Computed values

[r²SCAN+rVV10] O'3-NaNiO2 (C2/m, monoclinic): μ_spin(Ni) = 0.83 Bohr magnetons; vs expt.: ordered moment 1 μB (monoclinic Jahn-Teller distorted layered structure, powder, for Ni, neutron diffraction)
[optB88-vdW] L21 GaNi2V: μ_spin(Ni) = 0.00 Bohr magnetons, μ_spin(V) = 0.00 Bohr magnetons
[BLYP] rutile NiF2 (P42/mnm): μ_spin(Ni) = 1.61 Bohr magnetons; vs expt.: ordered moment 2 μB (tetragonal, for Ni, 23 K)
[vdW-DF3-opt2] hexagonal Ni5Pr (P6/mmm, hexagonal) (remark: 4f moments left out): μ_spin(Ni) = 0.35 Bohr magnetons
[AM05] orthorhombic B6LaNi12 (Cmc2_1, orthorhombic): μ_spin(Ni) = 0.00 Bohr magnetons
[DFT-r2SCAN] CdCl2-type Cl2Ni (R-3m, rhombohedral): μ_spin(Ni) = 1.59 Bohr magnetons; vs expt.: ordered moment 2.11 μB (for Ni)
[PBE+D3] calcite-type CNiO3 (remark: D3 may have made this false): μ_spin(Ni) = 1.54 Bohr magnetons; vs expt.: ordered moment 1.9 μB (for Ni, at 4.5 K, by neutron diffraction, on a powder)
[r²SCAN+D3] orthorhombic La4Ni3O10 (Cmce, orthorhombic): μ_spin(Ni) = 1.29 Bohr magnetons
[DFT-PBE] CaCu5-type LaNi5 (P6/mmm): μ_spin(Ni) = 0.37 Bohr magnetons
[vdW-DF2] fcc Ni: μ_spin(Ni) = 0.66 Bohr magnetons; vs expt.: ordered moment 0.6 μB (for Ni, reduced to saturation at 0 K)
[RPBE] gamma-Ni31Si12: μ_spin(Ni) = 0.00 Bohr magnetons
[HSEsol] L21 MnNi2Sn: μ_spin(Ni) = 0.27 Bohr magnetons, μ_spin(Mn) = 4.09 Bohr magnetons